DFT results

RuCu8 (space group No. 139) (under 9 GPa pressure) was studied in GGA-PBEsol, where its volume equals 11 Å³/atom.
In the lab, unstrained LiNbO2 (P63/mmc) shows a volume of 9.66 Å³/atom (diffraction). layered LiNbO2 (-2% (10-10) biaxial strain) was studied in PET-OMat-S+D3(BJ) (machine-learned potential), where its volume equals 9 Å³/atom.